[PET-OMat-S (machine-learned potential)] CdSnSbBi [R3m]: average volume per atom = 38.2 Å³ per atom
[DFT-PBE] nickel (Ni): average volume per atom = 10.9 Å³ per atom; vs experimental value: volume = 10.94 Å³/atom (293 K, diffraction)